Computed values

When the cubic TiN(100)/CdI2-type PdTe₂(0001) interface is calculated with r²SCAN+rVV10, the work of separation is 1.02 J/m², the shortest distance across is 2.96 Å and the contact potential is -2.12 eV.

When Fd-3m Ge(110) on F-43m AgI(110) is calculated with r²SCAN+rVV10, the work of separation is 0.765 J/m², the shortest distance across is 2.54 Å and the interface dipole is -0.267 eV.

We ran DFT (r2SCAN) on rhombohedral Ba₃As₂O₈ (R3̄m, no. 166) and found that its density is 5.57 g/cm³, its energy above competing phases is -171 meV/atom and its cohesive energy is 5.18 eV/atom. Experiment gives Ba3As2O8 (R-3m) a density of 5.6 g/cm³ (trigonal).

When Pnma Ni2Ge(101) on Im-3m W(111) is calculated with r²SCAN+rVV10, the work of separation is 4.57 J/m², the shortest distance across is 2.46 Å and the contact potential is 0.568 eV.

When the L12 VRh₃(100)/pyrochlore Bi₂Ru₂O₇(100) interface is calculated with r²SCAN+rVV10, the work of separation is 2.56 J/m² and the shortest distance across is 1.71 Å.

When Fm-3m Al(110) on Cmc21 BaMgF4(010), fit 2 is calculated with r²SCAN+rVV10, the shortest distance across is 1.92 Å and the interface dipole is 1.41 eV.

We ran r²SCAN+rVV10 on a WSi₂N₄/PtSe₂ heterobilayer and found that its binding energy is 16.8 meV/Å², its spacing is 3.45 Å and its interface dipole is -0.163 eV.

When the BiGa₀.₇₅Sc₀.₂₅O₃/La₀.₅Y₀.₅ScO₃ heterojunction grown on KNbO₃(001) is calculated with a dielectric-dependent hybrid + SOC (remark: this method failed a lab check: barrier for electrons), the electron barrier from the first layer into the second is 2.12 eV.

We ran r²SCAN+D4 on tetradymite-type Sb₂Te₂Se (R3̄m, no. 166) and found that its bulk modulus is 28 GPa. In the lab, Sb2Te2Se (R-3m) shows a bulk modulus of 44 GPa (powder, high-pressure X-ray diffraction).

When Fm-3m Ag(110) on P21/c Ca3WO6(010), fit 3 is calculated with r²SCAN+rVV10, the shortest distance across is 2.31 Å and the interface dipole is 0.775 eV.

When the hexagonal C(0001)/cubic Ir(111) interface is calculated with r²SCAN+rVV10, the work of separation is 0.579 J/m², the shortest distance across is 3.45 Å and the contact potential is -1.58 eV.

When the Ti₃Co/amorphous ZrO₂ interface is calculated with DFT (r2SCAN) (remark: a learned potential made the glass; this method failed a lab check: effective work function on HfO₂), the effective work function is 3.70 eV.

We ran r²SCAN+rVV10 on the cubic ZnTe(111)B/trigonal SrZn₂As₂(0001) interface and found that its work of separation is 0.928 J/m², its shortest distance across is 2.31 Å and its interface dipole is -0.881 eV.

We ran r²SCAN+rVV10 on P63/mmc TlInS2(0001) on Cmcm Ta3N5(001) and found that its work of separation is 0.560 J/m², its shortest distance across is 2.56 Å and its interface dipole is -0.376 eV.

We ran r²SCAN+rVV10 with HSE06 band edges on Cmcm ZrSi(001) on I-43d Sc4C3(110), fit 2 (remark: this method failed a lab check: a barrier's change between two metals on one substrate) and found that its electron barrier is 0.440 eV and its hole barrier is 0.529 eV.

When the β-Ga₂O₃/β-In₀.₅Ga₁.₅O₃ heterojunction grown on β-AlIn₀.₅Ga₀.₅O₃(010) is calculated with a dielectric-dependent hybrid + SOC (remark: this method failed a lab check: barrier for holes), the hole barrier from the first layer into the second is -0.0432 eV.

We ran r²SCAN+rVV10 on the pyrite-type PdAs₂(100)/rhombohedral NaLuS₂(101̄4) interface and found that its shortest distance across is 2.38 Å and its interface dipole is 0.658 eV.

We ran r²SCAN+rVV10 on NaF(001) covered by Mg(0001) and found that its spacing is 2.68 Å.

When SiGe(100) covered by Al is calculated with DFT (r2SCAN), the interface energy is 0.924 J/m².

We ran r²SCAN+rVV10 with HSE06 band edges on I-42d AgInTe2(110) on P4mm BaTiO3(210), fit 2 and found that its valence offset (film less substrate) is 2.39 eV and its conduction offset (film less substrate) is -0.0962 eV.

When I4/m Nb5Te4(110) on P4mm BaTiO3(210) is calculated with r²SCAN+rVV10 with HSE06 band edges (remark: this method failed a lab check: a barrier's change between two metals on one substrate), the electron barrier is 0.105 eV and the hole barrier is 3.18 eV.

When a ZrS₃/WSeS heterobilayer is calculated with r²SCAN+rVV10 with HSE06 band edges, the electron barrier from the lower sheet into the upper is -0.550 eV.

When Fm-3m Ar(100) on Cmce Bi2TeO6(010) is calculated with r²SCAN+rVV10 with HSE06 band edges, the valence offset (film less substrate) is -3.03 eV and the conduction offset (film less substrate) is 4.41 eV.

When the cubic NaCl(110)/rhombohedral LiRhO₂(101̄4) heterojunction is calculated with r²SCAN+rVV10 with HSE06 band edges, the valence offset (film less substrate) is -2.55 eV and the conduction offset (film less substrate) is 0.752 eV.